PBE gives W2CuAl5 (space group No. 123) a lattice constant a of 3.782 Å, a lattice constant c of 8.249 Å, a density of 7.966 g/cm³, a mean distance to the nearest neighbour of 2.674 Å, a shortest distance from W to its first shell of neighbours of 2.674 Å and a longest distance from W to its first shell of neighbours of 2.864 Å.

rev-vdW-DF2 gives Ge2SiC (space group No. 187) a lattice constant a of 3.689 Å, a lattice constant c of 7.503 Å, a density of 3.481 g/cm³, a mean distance to the nearest neighbour of 2.130 Å, a shortest distance from Si to its first shell of neighbours of 2.130 Å and a longest distance from Si to its first shell of neighbours of 2.130 Å.

MACE-MPA-0 (machine-learned potential) gives MnZrO3 (space group No. 161) a shear modulus (Hill average) of 57.61 GPa, a Young's modulus (Hill average) of 154.5 GPa, a Poisson's ratio (Hill average) of 0.341, a longitudinal speed of sound in a polycrystal of 6.955 km/s, a transverse speed of sound in a polycrystal of 3.416 km/s and an elastic Debye temperature of 484.9 K.

r2SCAN gives a sheet of Ge2PBr (-2% biaxial strain in its plane) an electron affinity of 4.17 eV.

PBE predicts that HfSiC2 (space group P3m1) has a volume of 13.2 Å³ per atom.

PBEsol predicts that HgCd3S2Se2 (space group No. 156) (+1% biaxial strain parallel to (0001)) (remark: without LO-TO splitting) has a top optical phonon of 279 cm⁻¹.

PBEsol gives NiPt (space group No. 221) (lattice parameters set to NiAl values) a density of states within about 0.2 eV of the Fermi level of 1.518 states/eV per atom, a mean Fermi velocity of 3.369 10⁵ m/s, an elastic constant C11 of 321.1 GPa, an elastic constant C12 of 413.5 GPa, an elastic constant C44 of 218.6 GPa and a largest spin moment on one atom of 0.000 μB. When unstrained Ni0.5Pt0.5 (alloy, Fm-3m) is measured, the ordered moment is 0.28 μB (for Ni, magnetic diffuse neutron scattering).

PBE+D4 predicts that CuInTe2 (space group I-42d) (+1.5% biaxial strain in the (110) plane) has a volume of 31.0 Å³ per atom. Experimentally, unstrained CuInTe2 (I-42d) has a volume of 29.33 Å³/atom (diffraction).

PBE gives Nd2Co19Si3 (space group No. 12) a lattice constant a of 11.55 Å, a lattice constant b of 9.761 Å, a lattice constant c of 6.304 Å and a β of the conventional cell of 122.7 °.

GLLB-SC gives BeCdZnTe3 (space group P3m1) a hole mass (harmonic mean over directions) of 0.292 m_e.

PBE gives Mn4O5 (space group No. 63) (remark: not the ground state) a density of states within about 0.4 eV of the Fermi level of 0.437 states/eV per atom, a spin polarisation near the Fermi level of 59.27 % and a largest spin moment on one atom of 4.011 μB.

PBEsol predicts that TiS2 (space group No. 122) (remark: doubtful) has a hole mass (harmonic mean over directions) of 3.228 m_e.

LDA predicts that ScB5N6 (space group No. 187) (remark: doubtful) has a density of states within about 0.4 eV of the Fermi level of 0.155 states/eV per atom.

Stillinger-Weber (force field) predicts that HgZnSe2 (space group P3m1) (at 0.5 GPa) has a volume of 25.1 Å³ per atom.

PBE gives MgCoGe2N4 (space group No. 8) a density of states at the Fermi level of 0.614 states/eV per atom, a spin polarisation near the Fermi level of -71.88 % and a largest spin moment on one atom of 1.851 μB.

r2SCAN+D3(BJ)-ATM gives Ba2AlNbO6 (space group P4/mmm) a computed smallest direct gap of 1.128 eV.

r2SCAN predicts that cubic Laves phase Be2Ta (at 12 GPa) has a density of states within about 0.2 eV of the Fermi level of 0.538 states/eV per atom.

PBE predicts that Au2AgBi (space group No. 187) has a density of states within about 0.2 eV of the Fermi level of 0.413 states/eV per atom and a mean Fermi velocity of 8.612 10⁵ m/s.

CHGNet 0.3.0 (machine-learned potential) predicts that NaCl-type YAs has a volume of 24.8 Å³ per atom. Experiment gives YAs (Fm-3m) a volume of 24.21 Å³/atom (diffraction).

PBE+D3(BJ) predicts that WVS4 (space group P-6m2) (-3% biaxial strain in the (0001) plane) has a strain normal to the (0001) plane of 0.978 %.

vdW-DF2 predicts that CdI2-type MgI2 (space group P-3m1) (+2.4% biaxial strain in the (0001) plane, other dimensions held) has a lowest optical phonon at the zone centre (negative if imaginary) of 61.47 cm⁻¹.

PBEsol predicts that In (space group No. 225) has a density of states within about 0.2 eV of the Fermi level of 0.452 states/eV per atom and a mean Fermi velocity of 14.58 10⁵ m/s.

PBEsol predicts that alpha-Pt2Si (-0.5% biaxial strain parallel to (001)) (remark: without LO-TO splitting) has a top optical phonon of 348 cm⁻¹.

LDA gives GeS (space group No. 160) a volume of 18.9 Å³ per atom. Measurements on GeS (Pnma) find a volume of 20.54 Å³/atom (diffraction).